{"formula": "CaNbO6SrTi", "sg": "F-43m, #216", "case": "(110) surface", "xc": "r2SCAN+rVV10", "work function [eV]": 2.87}
{"formula": "Lu2V2O7", "sg": "C2/m", "xc": "r2SCAN+rVV10", "remark": "the magnetic order is undecided", "magnetic moment [Bohr magnetons per atom]": 0.18, "measured": "Lu2V2O7 (Fd-3m): net moment = 0.176 μB/atom (at 5 K, by magnetisation measurements, on a polycrystal)"}
{"formula": "FeNi15O48Sr16", "sg": "Cm, #8", "xc": "r2SCAN+U", "rigidity modulus [GPa]": 50, "E-modulus [GPa]": 129}
{"formula": "Ba2ZnOsO6", "sg": "Fm-3m", "xc": "r2SCAN meta-GGA", "enthalpy of formation [eV per atom]": -2.15}
{"formula": "O7V2Zn2", "sg": "Fd-3m, #227", "case": "(211) surface", "xc": "r2SCAN meta-GGA", "specific surface energy [J/m^2]": 0.20}
{"formula": "Ca2AlO3I", "sg": "P4/nmm", "xc": "HSE06 hybrid DFT", "calculated energy band gap [eV]": 4.09}
{"formula": "AgNb2Se4", "sg": "Pnma", "xc": "r2SCAN meta-GGA", "volume [A^3/atom]": 22.7}
{"formula": "Mg3Pt3Zn2", "sg": "Immm, #71", "case": "temperature: 1600", "xc": "PET-MAD, by classical dynamics", "mean CLTE, 300 K to 1600 K (MD, universal potential) [10⁻⁶/K]": 23.7}
{"formula": "GaN", "xc": "r2SCAN meta-GGA", "r2SCAN electronic dielectric constant": 5.42, "measured": "electronic permittivity = 5.2 (wurtzite, averaged over three Cartesian directions)"}
{"formula": "Ga2O7Si2", "sg": "C2/m, #12", "xc": "HSE06 hybrid DFT", "calculated smallest valence-to-conduction band separation at the same k-point [eV]": 5.74, "calculated Eg^SOC [eV]": 5.74}
{"formula": "B4Mn", "sg": "Pnnm, #58", "case": "(101) surface, spin-unpolarized", "xc": "r2SCAN meta-GGA", "specific surface energy [J/m^2]": 1.81}
{"formula": "CuB2O4", "sg": "I-42d", "xc": "r2SCAN meta-GGA", "volume [A^3/atom]": 8.8, "measured": "volume = 8.90 Å³/atom (diffraction)"}
{"formula": "Ba2CaO6W", "sg": "I4/m, #87", "xc": "HSE06 hybrid DFT", "calculated smallest valence-to-conduction band separation at the same k-point [eV]": 4.43, "calculated Eg^SOC [eV]": 4.39, "crystal density [g/cm3]": 6.68, "energy above the lowest-energy combination of other phases [meV/atom]": -65, "measured": "band gap = 3.6 eV (powder, diffuse reflectance)"}
{"formula": "MgGe26Te27", "sg": "Fm-3m", "xc": "HSEsol", "calculated energy band gap [eV]": 0.51}
{"formula": "K2Pt2Sn", "sg": "C2/c, #15", "xc": "r2SCAN+rVV10", "enthalpy of formation [eV per atom]": -0.35}
{"formula": "Ca4N4Ti", "sg": "P-1, #2", "xc": "HSE06 hybrid DFT", "volume [A^3/atom]": 15.6, "measured": "volume = 15.77 Å³/atom (diffraction)"}
{"formula": "HfS4Sr2", "sg": "Pbam, #55", "xc": "HSE06 with spin-orbit coupling", "calculated energy band gap [eV]": 2.43}
{"formula": "LN-type O3TiZn", "xc": "HSE06 hybrid DFT", "calculated energy band gap [eV]": 4.58, "measured": "O3TiZn (R-3): band gap = 3.06 eV"}
{"formula": "DyIn6Ni4", "sg": "I-42m, #121", "xc": "r2SCAN meta-GGA", "crystal density [g/cm3]": 8.65, "energy above the lowest-energy combination of other phases [meV/atom]": -5, "DOS at the Fermi level [per eV per atom]": 0.28}
{"formula": "ZrCo2Si2", "sg": "I4/mmm", "case": "(001) surface", "xc": "RPBE", "adsorption energy of atomic hydrogen at the GGA-RPBE level [eV]": -0.42}
{"formula": "AgAl3As2Te2", "sg": "P-4m2, #115", "case": "(114) surface", "xc": "r2SCAN meta-GGA", "adsorption energy of the undissociated CH4 molecule with the r²SCAN meta-GGA [eV]": -0.11}
{"formula": "GaI3O9", "sg": "P63, #173", "xc": "PBE0", "electronic band gap at the PBE0 level [eV]": 5.66, "measured": "optical gap = 3.94 eV (at an unstated temperature, by optical measurement)"}
{"formula": "TaPd", "sg": "P4/nmm", "xc": "r2SCAN meta-GGA", "volume [A^3/atom]": 16.4}
{"formula": "SmGaSb2", "sg": "C2221", "case": "(111) surface", "xc": "r2SCAN+rVV10", "specific surface energy [J/m^2]": 0.88}